According to hybrid DFT (HSE06), arsenopyrite-type RhP2 has a computed smallest direct gap of 1.157 eV.
According to DFT (LDA), the tetragonal In2PBi(110) surface [I-42d, #122] (thickness t = 8.9 Å) has a computed smallest direct gap of 0.755 eV.
At the hybrid DFT (HSE06) level, the (001) surface of BaSO4 [Pnma] (7.1 Å film) shows a computed smallest direct gap of 6.770 eV.
At the hybrid DFT (HSE06) level, the monoclinic KAsF6(001) surface [C2/m, #12] (thickness t = 8.4 Å) shows a computed smallest direct gap of 8.541 eV.
At the HSE06+D3(BJ) level, Ac2SiBr2 [P-3m1] shows a computed smallest direct gap of 0.893 eV.
At the DFT (r2SCAN) level, the tetragonal Na4SnSe4(001) surface [P-421c, #114] (thickness t = 7.3 Å) shows a computed smallest direct gap of 2.180 eV.
According to HSEsol, tetragonal Ra2TeF2 [I4/mmm, #139] has a computed smallest direct gap of 3.145 eV.
Experiment gives bulk AgAlSe2 (I-42d) a band gap of 2.55 eV. According to DFT (LDA), the (11-20) surface of AgAlSe2 [R-3m] (5.6 Å film) has a computed smallest direct gap of 1.251 eV.
At the DFT (LDA) level, monoclinic ordered Pb2CdS1.5Se1.5 [C2/m, #12] shows a computed smallest direct gap of 0.467 eV.
At the hybrid DFT (HSE06) level, the monoclinic Mg2CdSe3(010) surface [Cc, #9] (thickness t = 19.0 Å) shows a computed smallest direct gap of 2.988 eV.
In experiments on bulk Mg3N2 (Ia-3), the band gap is 2.8 eV. At the hybrid DFT (HSE06) level, the hexagonal Mg3N2(10-10) surface [P63/mmc, #194] (thickness t = 9.0 Å) shows a computed smallest direct gap of 1.245 eV.
At the HSE06@PBE level, MgHf2O5 [Cmcm] shows a computed smallest direct gap of 6.550 eV.
According to hybrid DFT (HSE06), the hexagonal ScSH(11-20) surface [P-6m2, #187] (thickness t = 6.9 Å) has a computed smallest direct gap of 2.418 eV.
According to DFT (r2SCAN), the rhombohedral ordered Ga0.75Al0.25As0.75Sb0.25(11-20) surface [R3m, #160] (thickness t = 10.2 Å) has a computed smallest direct gap of 1.131 eV.
At the hybrid DFT (HSE06) level, the orthorhombic Ag2GeSSe2(100) surface [Cmc21, #36] (thickness t = 18.2 Å) shows a computed smallest direct gap of 1.504 eV.
At the MS2 level, orthorhombic SiTe [Cmc21, #36] shows a computed smallest direct gap of 0.790 eV.
According to hybrid DFT (HSE06), the orthorhombic Ag3PTe4(110) surface [Pmn21, #31] (thickness t = 11.3 Å) has a computed smallest direct gap of 1.528 eV.
According to HSE03, the monoclinic Ga2AlAsTe3(010) surface [Cm, #8] (thickness t = 10.2 Å) has a computed smallest direct gap of 1.228 eV.
Measurements on bulk BaNb2O6 (C2221) find a band gap of 3.84 eV (powder, diffuse reflectance). At the DFT (r2SCAN) level, the monoclinic BaNb2O6(110) surface [C2/m, #12] (thickness t = 10.8 Å) shows a computed smallest direct gap of 4.246 eV.
At the HSEsol level, the monoclinic Ag2HgSiS3Te(010) surface [Cm, #8] (thickness t = 11.9 Å) shows a computed smallest direct gap of 1.896 eV.
According to DFT (r2SCAN), the monoclinic ordered In0.5Ga0.5S(001) surface [C2/c, #15] (thickness t = 11.9 Å) has a computed smallest direct gap of 1.569 eV.
Experiment gives SiSbTe3 (R-3) a band gap of 0.6 eV (powder, optical absorption edge). According to HSE06+D3, rhombohedral SiSbTe3 [R-3, #148] has a computed smallest direct gap of 1.019 eV.
At the HSEsol level, the orthorhombic KTlCdSnTe4(001) surface [I222, #23] (thickness t = 12.7 Å) shows a computed smallest direct gap of 1.887 eV.
According to DFT-PBEsol, the rhombohedral InGaNAs(11-20) surface [R3m, #160] (thickness t = 9.3 Å) has a computed smallest direct gap of 0.173 eV.